Calculated properties

formula	symmetry	case	method	remark	result	observed
Sn2GeSiO8	P2	-	r²SCAN+rVV10	-	formation energy from the elements -2.14 eV atom⁻¹	-
tetragonal GaSc$_4$YN$_6$	P4mm, #99	external pressure of 9 GPa	GGA-PBEsol	-	unit-cell parameter a 3.148 Å; cell parameter along the c axis 13.44 Å; density 5.268 g cm⁻³; mean nearest-neighbour (NN) spacing 2.141 Å; min. Ga–1NN distance 2.024 Å; longest center-to-vertex distance in the Ga coordination polyhedron 2.228 Å	-
BeAl	P-6m2	at 8 GPa	LDA	-	volume 11.4 Å^3/atom	-
MgZn5O6	R3	-	BLYP	-	volume 12.7 Å^3/atom	-
trigonal Ga$_4$PAs$_3$	P3m1, #156	-	GGA-PBEsol	-	calculated band gap 0.63 eV	Ga4PAs3 (alloy, F-43m): band gap 1.72 eV (film, photoluminescence)
Be2Mn	P63/mmc	+1.6% biaxial strain in the (0001) plane	GGA-PBEsol	-	volume 8.5 Å^3/atom	-
trigonal MoVC	P3m1, #156	+1% (11$\bar{2}$0) biaxial strain	SevenNet-l3i5 (machine-learned potential)	-	volume 12.0 Å^3/atom	-
HfGe3Si2N8	C2	-	PET-MAD-S 1.6 (machine-learned potential)	without LO-TO splitting	maximum zone-center phonon frequency (no LO-TO splitting) 934 1/cm	-
ScBa2BiO6	P4/mmm	-	r²SCAN	-	volume 15.0 Å^3/atom	-
ScCu2GaO4	C2/m	-	PBEsol+U	-	electron effective mass m* 0.46 m_e	-
CsCl-type CuTi	-	-	GGA-PBE	-	volume 14.7 Å^3/atom	CuTi (P4/mmm): volume 14.08 Å³/atom (diffraction)
Cs4SeS4	P-43m	+1.5% biaxial strain in the (111) plane	GGA-PBEsol	-	calculated band gap 1.47 eV	-
alpha-Ga$_4$GeO$_8$	-	[010], [001] shear strain component = +2.25%	GFN1-xTB (tight binding)	-	total energy per atom referenced to zero strain 0.925 meV per atom; τ 1.136 GPa	-
NbSiC2	Pm	+3.6% biaxial strain in the (001) plane, other dimensions held	r²SCAN	-	D(E) averaged from about 0.4 eV below to about 0.4 eV above E$_F$ 0.317 states/eV per atom; total energy per atom referenced to zero strain 41.12 meV per atom; average in-plane normal stress (+ tensile, − compressive) 14.40 GPa	-
tetragonal Ni$_{12}$FeMn$_3$	P4/mmm, #123	+4.5% (001) biaxial strain	SevenNet-l3i5 (machine-learned potential)	-	total energy per atom referenced to zero strain 22.39 meV per atom; average in-plane normal stress (+ tensile, − compressive) 6.424 GPa	-
hexagonal VBaS$_3$	P6$_3$/mmc, #194	-	optB88-vdW	-	D(E) averaged from about 0.2 eV below to about 0.2 eV above E$_F$ 0.709 states/eV per atom; spin polarization near the Fermi level 81.30 %; largest atomic spin magnetic moment 0.753 μB	-
orthorhombic WHf$_2$	Fmmm, #69	-	MACE-MPA-0 (machine-learned potential)	without LO-TO splitting	maximum zone-center phonon frequency (no LO-TO splitting) 134 1/cm	-
monoclinic Al$_4$Ga$_4$P$_3$As$_5$	Pm, #6	uniaxial [010] strain of +1.6%	GFN1-xTB (tight binding)	-	volume 22.5 Å^3/atom	-
trigonal GeV$_7$C$_7$Sn	P3m1, #156	-	r²SCAN	doubtful: it includes the strain energy of another functional's geometry	formation energy from the elements 0.12 eV atom⁻¹	-
hexagonal AgCo	P$\bar{6}$m2, #187	uniaxial [1$\bar{1}$00] strain of -3.6%	SevenNet-0 (machine-learned potential)	-	total energy per atom referenced to zero strain 8.544 meV per atom; uniaxial stress (tension positive) -4.957 GPa	-
rock-salt SnS	Fm-3m	-	r²SCAN	-	volume 24.5 Å^3/atom	volume 24.39 Å³/atom (diffraction)
Pb2ZrHfO6	P4/mmm	-	SevenNet-l3i5 (machine-learned potential)	-	volume 14.6 Å^3/atom	-
rhombohedral HfCoO$_3$	R3c, #161	lattice parameters set to MnHfO$_3$ values	GGA-PBE	doubtful: the run may have ended in a false, metastable or unconverged electronic or spin state	D(E) averaged from about 0.2 eV below to about 0.2 eV above E$_F$ 1.133 states/eV per atom; largest atomic spin magnetic moment 2.402 μB	-
trigonal Zn$_3$Hg$_3$S$_5$Se	P3m1, #156	under biaxial strain of +2% in the (0001) plane, other dimensions fixed	GGA-PBEsol	-	mean nearest-neighbour (NN) spacing 2.432 Å; min. Se–1NN distance 2.462 Å; longest center-to-vertex distance in the Se coordination polyhedron 2.627 Å	-
CsRbI8	Pc	-	GGA-PBE	-	unit-cell parameter a 10.73 Å; b lattice parameter 9.134 Å; cell parameter along the c axis 11.51 Å; density 3.940 g cm⁻³; mean nearest-neighbour (NN) spacing 3.104 Å; lattice angle β of the conventional cell 112.8 °	-
PtNF	P3m1	at 2 GPa	rev-vdW-DF2	-	volume 12.2 Å^3/atom	-
WMoS2Se2	P-6m2	-3% biaxial strain in the (0001) plane	LDA	-	total energy per atom referenced to zero strain 30.72 meV per atom; average in-plane normal stress (+ tensile, − compressive) -9.243 GPa	-
trigonal ZnMgSe$_2$	P3m1, #156	-	LDA	-	m$_h$* (harmonic average over directions) 0.339 m_e	-
B1 PbSe	-	+1.6% (001) biaxial strain	GGA-PBE	-	m$_h$* (harmonic average over directions) 0.145 m_e; total energy per atom referenced to zero strain 5.523 meV per atom; average in-plane normal stress (+ tensile, − compressive) 1.806 GPa	unstrained PbSe (halite, Fm-3m): hole mass 0.34 m_e
CsInBrF2	Imm2	-	PBEsol+D3(BJ)	-	calculated band gap 2.88 eV	-
trigonal SnLi$_2$F$_6$	P$\bar{3}$1m, #162	uniaxial [11$\bar{2}$0] strain of -0.5%	GGA-PBE	-	average transverse strain 0.124 %	-
cubic FeSe	Fm$\bar{3}$m, #225	-	PET-OMat-S (machine-learned potential)	not the ground state	bulk modulus 110 GPa	FeSe (tetragonal, P4/nmm): bulk modulus 30 GPa (high-pressure X-ray diffraction)